HfPtSe4 [C2/m], -1.5% biaxial strain parallel to (100) | r2SCAN+D3(BJ) | cell volume per atom 23 Å³ per atom
Hf2Ti5N7 [Immm] | GFN1-xTB (tight binding) | cell volume per atom 10 Å³ per atom
β-cristobalite SiO2 [Fd-3m] | LAK | cell volume per atom 17 Å³ per atom [measured: volume = 15.04 Å³/atom (diffraction)]
YBiV2O8 [I-4m2] | PBE+U | cell volume per atom 14 Å³ per atom
In3AlP2Sb2 [R3m], +0.5% axial strain in the [11-20] direction | GGA-PBEsol | cell volume per atom 29 Å³ per atom
MnP-type WP [Pnma], at 3 gigapascals | GGA-PBE | cell volume per atom 15 Å³ per atom [measured: WP (Pnma) at ambient pressure: volume = 14.39 Å³/atom (diffraction)]
InGa4AlN6 [P3m1] | GGA-PBE | cell volume per atom 12 Å³ per atom
EuCaHfTiO6 [F-43m] | MACE-MPA-0 (machine-learned potential) | cell volume per atom 13 Å³ per atom
MnNi2Sb [P4/mmm], P4/mmm-ordered, unlike-pair fraction 67% | LDA | cell volume per atom 13 Å³ per atom [measured: MnNi2Sb (Fm-3m): volume = 13.50 Å³/atom (diffraction)]
LaIr2 [Fd-3m], +1.2% uniaxial strain along [110] | GGA-PBE | cell volume per atom 19 Å³ per atom [measured: unstrained LaIr2 (Fd-3m): volume = 18.92 Å³/atom (diffraction)]
MgSiAs2 [P3m1] | r²SCAN | cell volume per atom 24 Å³ per atom
Ge5C7 [Cm] | PET-MAD-S 1.6 (machine-learned potential) | cell volume per atom 11 Å³ per atom
m-ZrO2, +1.6% biaxial strain parallel to (010) | rigid-ion Morse (force field) | cell volume per atom 12 Å³ per atom [measured: unstrained ZrO2 (P21/c): volume = 11.88 Å³/atom (diffraction)]
GeSi3O8 [P-4m2] | SevenNet-0 (machine-learned potential) | cell volume per atom 18 Å³ per atom
Cs2S3 [Cmc21] | LDA | cell volume per atom 31 Å³ per atom [measured: volume = 34.21 Å³/atom (diffraction)]
GaAl4Sb5 [R3m] | LDA | cell volume per atom 28 Å³ per atom
PtCoGeSi [P4mm] | PET-OMat-S (machine-learned potential) | cell volume per atom 14 Å³ per atom
Ta2Re2SeTe7 [P3m1], at 4.5 gigapascals | r2SCAN+rVV10 | cell volume per atom 24 Å³ per atom
Ta3Nb3Al4 [Amm2] | MACE-MPA-0 (machine-learned potential) | cell volume per atom 17 Å³ per atom
CaF2 [Pnma], at 2.5 gigapascals | GGA-PBEsol | cell volume per atom 12 Å³ per atom [measured: CaF2 (Fm-3m) at ambient pressure: volume = 13.59 Å³/atom (298 K, diffraction)]
CoNi3Si4 [Pm] | MACE-MPA-0 (machine-learned potential) | cell volume per atom 12 Å³ per atom
Na2TaNbO6 [Pmm2], at 3 gigapascals | LAK | cell volume per atom 13 Å³ per atom
HfTiN2 [P4/mmm] | GGA-PBEsol | cell volume per atom 10 Å³ per atom
Cd2SeTe [R3m] | GGA-PBEsol | cell volume per atom 31 Å³ per atom